NaBiTi2O6 (space group Cmm2), at 4 GPa by HSEsol → computed energy gap 3.70 eV; vs expt.: Bi0.5Na0.5TiO3 (rhombohedral perovskite, R3c) at ambient pressure: band gap 3.3 eV
Mo4S5Se3 (space group Cm), -3.6% biaxial strain in the (100) plane by GFN1-xTB (tight binding) (remark: doubtful: it relaxed to a cell whose proportions differ from the given one's by over 8%) → computed energy gap 1.24 eV
trigonal Se (space group P3121) by r²SCAN+D3(BJ) → computed energy gap 1.10 eV; vs expt.: band gap 1.79 eV
GaSc3N4 (space group P-43m) by r²SCAN0 → computed energy gap 4.37 eV
PbSnSSe (space group Pmm2), -4.5% uniaxial strain along [001] by DFT-LDA → computed energy gap 0.00 eV
K3GaSe3 (space group P21/c), -4.5% biaxial strain in the (010) plane, other dimensions held by HSE06@PBE → computed energy gap 3.15 eV
Co3NiGe4 (space group R3), biaxially strained by +1.6% in the (0001) plane, cell otherwise fixed by GGA-PBE → computed energy gap 0.00 eV
W2Se3S (space group Cm), (001)-plane biaxial strain: +1.6% by GW (G0W0@PBE) → computed energy gap 1.24 eV
Ga2SeS, sheet by vdW-DF-cx → computed energy gap 1.98 eV
HfVS4 (space group P-6m2), nonmagnetic calculation by PBE+D3(BJ) → computed energy gap 0.00 eV
HgPbO3 (space group R32), (0001)-plane biaxial strain: +2% by LAK → computed energy gap 0.00 eV
cubic BaTiO3, biaxially strained by +2% in the (001) plane, cell otherwise fixed by WC → computed energy gap 1.62 eV; vs expt.: unstrained BaTiO3 (Pm-3m): band gap 3.41 eV (thermal gap from high-temperature equilibrium conductivity (above 600 C), conductivity minimum vs PO2)
Zr2Nb3C2N3 (space group R3m), under 6 GPa by r²SCAN+rVV10 → computed energy gap 0.00 eV
Ti2TaNbN4 (space group R3m), (0001)-plane biaxial strain: +0.8% by DFT-LDA → computed energy gap 0.00 eV
ferroelectric LiNbO3, (10-10)-plane biaxial strain: -1.5% by HSE06@PBE → computed energy gap 5.43 eV; vs expt.: unstrained LiNbO3 (trigonal, R3c): band gap 4.2 eV (single crystal)
Sr2LaNbO6 (space group P4/mmm) by WC → computed energy gap 0.00 eV